Simulation summary

When the (10-11) face of HfNiSi (space group R-3m, rhombohedral) (slab thickness = 10.5 Å) is calculated with HSE12s (remark: doubtful: it includes the strain energy of another functional's geometry), the surface formation energy is 2.09 J m-2.

We ran PBEsol on Rb2AcOsO6 (space group Fm-3m) and found that its K_0 is 110 GPa.

When Te (tellurium) (space group Pm-3m, cubic) is calculated with HSE06, the density of states within about 0.2 eV of the Fermi energy is 0.516 states/eV per atom and the average v_F is 17.20 10⁵ m/s.

When a neutral Cu interstitial in GaN (space group P42/mnm) (32-atom cell) is calculated with SOGGA11, the computed max. energy gap near E_F is 1.411 eV and the computed energy gap between occupied and unoccupied states is 0.000 eV. In the lab, undoped GaN (wurtzite, P63mc) shows a band gap of 3.51 eV (2 K).

We ran PBEsol+DMFT on a neutral sulfur vacancy defect (site 6 of 8) in MoNb2S8Zr (space group P3m1, trigonal) (supercell of 36 atoms) and found that its largest long-lived d-shell local moment in the paramagnetic state is 0.454 μB and its largest unscreened (instantaneous) d-shell local moment is 1.816 μB.

We ran r2SCAN+D3(BJ)-ATM on a titanium atom occupying a zirconium lattice site (site 1 of 2) in AsPdZr (space group P6_3/mmc, hexagonal) (1-in-16 replacement) (remark: doubtful: the moment doesn't fit the electron count, so bands are partly filled on this k-mesh) and found that its net spin magnetic moment per cell is 0.555 μB and its largest local magnetic moment (spin contribution) is 0.836 μB.

We ran HSE06 on a bromine atom occupying a sulfur lattice site (site 2 of 3) in wurtzite-stannite CZGeS (1-in-16 replacement) and found that its computed max. energy gap near E_F is 0.831 eV, its computed energy gap between occupied and unoccupied states is 0.831 eV, its net spin magnetic moment per cell is 1 μB and its largest local magnetic moment (spin contribution) is 0.222 μB. As measured, undoped Cu2ZnGeS4 (wurtz-stannite, Pmn21) has a band gap of 2.07 eV (indirect, E parallel to a, extrapolated to 0 K, polarised optical absorption).

We ran HSE06 on K2HF (space group R-3m) and found that its computed smallest direct gap is 5.606 eV and its orientationally averaged effective hole mass (harmonic average) is 3.878 m₀.